Computed values

Crystal	Space group	System	Theory	Remark	Result	observed
titanium(IV) oxide	P3$_{2}$21, no. 154	-	DFT-PBE	-	volume per atom 20.2 Å3/atom	TiO2 (P42/mnm): volume 10.41 Å³/atom (diffraction)
InGaAl₂O₆ (indium gallium aluminum oxide)	No. 146	R3 ordering, 75% unlike pairs	MS2	doubtful: it includes the strain energy of another functional's geometry	total energy with respect to the R3 configuration with 25% unlike-atom pairs 16.87 meV/atom	-
strontium titanium trioxide	Amm2, no. 38	at 4.5 gigapascals	DFT-PBE	-	calculated minimum vertical band gap 2.259 eV	SrTiO3 (Pm-3m) at ambient pressure: smallest direct gap 3.85 eV (spectroscopic ellipsometry at room temperature)
Pd5GaAs	P4/mmm	-0.5% uniaxial strain along [110]	DFT-PBEsol	-	cell length a 3.924 Å; c lattice constant 6.853 Å; density 10.65 g/cm3; mean nearest-neighbour (NN) spacing 2.554 Å; shortest bond length from Ga to its first coordination sphere 2.739 Å; distance from Ga to its farthest first-shell neighbor 2.783 Å	unstrained Pd5GaAs (tetragonal, P4/mmm): a = 3.949, c = 6.876 Å
BaSnF4	P4/nmm	+3% uniaxial strain along [110]	revPBE+D3(BJ)	-	calculated band gap E$_{g}$ 3.44 eV	-
tungsten molybdenum selenide W$_{3}$MoSe$_{8}$	Imm2, no. 44	biaxially strained by -0.8% in the (010) plane	MACE-MPA-0+D3(BJ) (machine-learned potential)	-	volume per atom 20.4 Å3/atom	-
bcc caesium	-	-	DFT-r2SCAN	-	volume per atom 123.1 Å3/atom	volume 110.45 Å³/atom (5 K, diffraction)
tetragonal lanthanum oxide fluoride	P4/nmm, no. 129	-	DFT-PBE	-	calculated band gap E$_{g}$ 4.44 eV	-
Pb$_{2}$Se$_{2}$VO$_{8}$Cl	P2$_{1}$, no. 4	under +0.75% shear between [010] and [100]	DFT-r2SCAN	doubtful	CBM effective mass 1.91 m0	-
scandium aluminum antimonide Sc$_{5}$Al$_{2}$Sb$_{7}$	C2/m, no. 12	-	DFT-r2SCAN	-	DOS within ~0.4 eV of E$_{F}$ 0.275 states/eV per atom	-
lead bismuth niobium oxide Pb$_{2}$BiNbO$_{6}$	P4/mmm, no. 123	-	DFT-PBE	-	DOS within ~0.2 eV of E$_{F}$ 0.165 states/eV per atom	-
zirconium titanium silicide ZrTiSi$_{2}$	Pmn2$_{1}$, no. 31	-	vdW-DF-C09	-	DOS within ~0.2 eV of E$_{F}$ 0.293 states/eV per atom	-